orthorhombic Zr5Al3 [Fmmm] | DFT (r2SCAN) | atomic volume 20.2 A^3/atom
tetragonal ordered In0.2Ga0.8P [I-4m2] | hybrid DFT (HSE06) | atomic volume 21.3 A^3/atom
hexagonal ScPdGa [P-62m] | DFT-PBEsol | atomic volume 16.8 A^3/atom
rhombohedral La3Fe2Sb3O14 [R-3m] | DFT (r2SCAN) | atomic volume 13.2 A^3/atom
Zr2InAl [P4/mmm] | PET-MAD-S 1.6 (machine-learned potential) | atomic volume 20.6 A^3/atom
orthorhombic ordered Hf0.5Ti1.5Ga [Pmc21] | DFT (r2SCAN) | atomic volume 17.4 A^3/atom
tetragonal Ag6SnSb [P4/mmm] | mBEEF | atomic volume 18.9 A^3/atom
monoclinic ordered Sr0.5Ca0.5TaNO2 [Pm] | MACE-MPA-0 (machine-learned potential) | atomic volume 13.4 A^3/atom
wurtzite-stannite Cu2ZnSnS4 | DFT-PBEsol | atomic volume 19.4 A^3/atom; vs expt.: Cu2ZnSnS4 (I-4): volume = 20.02 Å³/atom (293 K, diffraction)
Mg2YPd [Cmcm] | DFT (r2SCAN) | atomic volume 22.0 A^3/atom
rhombohedral Ba6Ru2N6O [R-3] | SevenNet-0 (machine-learned potential) | atomic volume 22.4 A^3/atom
orthorhombic HfTi2Ir2PdZnIn2 [Amm2] | DFT-PBEsol | atomic volume 16.7 A^3/atom